crystal	symmetry	case	method	remark	ε(0)	measured
smithsonite (ZnCO3)	R-3c	at 20 GPa	DFT (PBEsol)	-	9	ZnCO3 (smithsonite, R-3c) at ambient pressure: static permittivity = 9.5
K2ClBr	R-3m	-2% biaxial strain in the (0001) plane	DFT (PBEsol)	-	5	-
InPS4	I-4	+2% biaxial strain in the (001) plane	DFT (PBE)	-	9	-
Ga6 N5 P1	P31m	+1.5% biaxial strain parallel to (0001), zero out-of-plane strain	DFT (PBEsol)	doubtful	13	-
β-silicon nitride	P6₃/m	-	DFT (PBE)	-	8	static permittivity = 7.9 (ceramic, hot-pressed, at 10 GHz)
Janus SnSSe	P3m1	(0001)-plane biaxial strain: +2.4%	PBE+D3(BJ)	doubtful	21	-
ordered Ga₀.₂₅Al₀.₇₅N	P4̄m2	under an applied pressure of 15 GPa	DFT (PBEsol)	-	8	-
2H-tin(IV) sulfide	-	-1.2% uniaxial strain parallel to [11̄00]	PBE+D3(BJ)	-	15	unstrained SnS2 (P-3m1): static permittivity = 17.8 (in the basal plane, infrared reflectivity)
barium aluminum tantalate (Ba₂AlTaO₆)	P4/mmm	-	DFT (PBE)	-	54	-
Hf1 S3 Se1 Zr1	P3m1	-	PBE+D3(BJ)	doubtful	40	-
Ca1 Cd1 S3 Zn1	P3m1	(0001)-plane biaxial strain: +1%	DFT (PBE)	-	10	-
Mg2ZnCl6	C2/m	+1% biaxial strain in the (100) plane	PBE+D3(BJ)	-	6	-
2H delafossite cuprous aluminate	-	(0001)-plane biaxial strain: -1.2%	DFT (PBEsol)	-	10	unstrained CuAlO2 (R-3m): static permittivity = 5.5 (single crystal, along c, polarized infrared reflectance)
WMoSe4	P-6m2	-1% biaxial strain in the (0001) plane	PBE+D3(BJ)	-	14	-
C5 Ge1	P3m1	-	DFT (PBEsol)	-	8	-
CdS	P63mc	-	DFT (PBEsol)	doubtful	10	CdS (hexagonal, P63mc): static permittivity = 10 (at 1 MHz)